Simulation summary

## LaNO2Zr [Pnma, #62]
DD-PBE0 results
theoretical widest band gap in the vicinity of the Fermi level: 2.864 eV
theoretical occupied-unoccupied gap: 2.864 eV
measured: band gap = 2.8 eV